DFT results

TPSS predicts that ordered Ge0.75Si0.25 [P-4m2] has a theoretical minimum direct energy gap of 0.590 eV.
HSE06@PBE predicts that potassium magnesium arsenide (KMgAs) [P4/nmm] ((100) biaxial strain, ε = +3%) has a theoretical minimum direct energy gap of 1.482 eV.
HSE06@PBE gives ordered W0.75Mo0.25O3 [Cm] (at a pressure of 7.5 GPa) (remark: doubtful: the cells may differ in a second way, such as a distortion that only some of them made, so their differences needn't come from the stated change) a theoretical minimum direct energy gap of 2.872 eV.
GGA-PBEsol gives ordered LiTa0.5Nb0.5O3 [R3] ((0001) biaxial strain, ε = -0.8%) a theoretical minimum direct energy gap of 3.625 eV.
rVV10 gives InScAl2N4 [P3m1] (+2% biaxial strain in the (10-10) plane, other dimensions held) a theoretical minimum direct energy gap of 1.312 eV.
r²SCAN gives YNbO4 [P21] a theoretical minimum direct energy gap of 3.402 eV. Measurements on YNbO4 (monoclinic fergusonite, C2/c) find a band gap of 4.56 eV (powder, 300 K, diffuse reflectance).
PBE0@PBE gives alpha-MgO4S a theoretical minimum direct energy gap of 8.776 eV.
HSE06+D3(BJ) gives SnSi2C3 [P3m1] a theoretical minimum direct energy gap of 3.380 eV.
WC predicts that lithium zinc phosphide (LiZnP) [F-43m] (uniaxial [110] strain of +1.5%) has a theoretical minimum direct energy gap of 1.504 eV.
PBE+D3(BJ) gives Ba3BiP [P-6m2] a theoretical minimum direct energy gap of 0.561 eV.
HSE predicts that lutetium copper bismuth iodide (LuCuBiI) [P3m1] has a theoretical minimum direct energy gap of 0.204 eV.
HSE06@PBE predicts that ordered Cd0.875Zn0.125Se [P3m1] has a theoretical minimum direct energy gap of 1.456 eV.
r²SCAN predicts that antiperovskite Ca3SnO [Pm-3m] (+4.5% shear strain between [001] and [110]) (remark: doubtful: the gap is so narrow that the bands may be crossed or inverted) has a theoretical minimum direct energy gap of 0.118 eV.
PBE0@PBE gives elpasolite F6InKRb2 a theoretical minimum direct energy gap of 8.578 eV.
HSE06@PBE predicts that InBN2 [R3m] (at 5 GPa) has a theoretical minimum direct energy gap of 1.948 eV.
GGA-PBEsol gives calcium scandium hafnium oxide (CaSc2HfO6) [R32] a theoretical minimum direct energy gap of 2.906 eV.
GGA-PBEsol predicts that barium zirconium lead oxide (Ba2ZrPbO6) [Fm-3m] (+2% (111) biaxial strain, out-of-plane dimension fixed) has a theoretical minimum direct energy gap of 1.977 eV.
HSE06@PBE gives zinc-blende OZn ((111) biaxial strain, ε = -2%) a theoretical minimum direct energy gap of 2.359 eV. In experiments on unstrained OZn (zinc blende, F-43m), the band gap is 3.27 eV.
LDA gives Ge2SbAsTe5 [P3m1] a theoretical minimum direct energy gap of 0.276 eV.
AM05 gives CCaO3 [Pnma] ((001) biaxial strain, ε = +1.6%) a theoretical minimum direct energy gap of 4.801 eV.
LDA predicts that lead hafnium tin sulfide (Pb2HfSnS6) [Pmm2] (remark: doubtful: the gap is so narrow that the bands may be crossed or inverted) has a theoretical minimum direct energy gap of 0.829 eV.
GW (G₀W₀@PBE) gives tetragonal BaO3Ti (in the PbTiO3 lattice) a theoretical minimum direct energy gap of 4.092 eV. As measured, unstrained BaO3Ti (tetragonal, P4mm) has a smallest direct gap of 3.05 eV (single crystal, 298 K, from k^2 extrapolation, optical absorption edge).
GGA-PBEsol predicts that ordered Sn0.25Ge0.25Si0.5O2 [Pmmm] has a theoretical minimum direct energy gap of 1.766 eV.
LDA predicts that ordered Mg0.25Zn0.75S [P-43m] (-1.5% (111) biaxial strain, out-of-plane dimension fixed) has a theoretical minimum direct energy gap of 2.110 eV. In experiments on Mg0.25Zn0.75S (alloy, P63mc), the band gap is 3.95 eV (film, 300 K, optical transmission).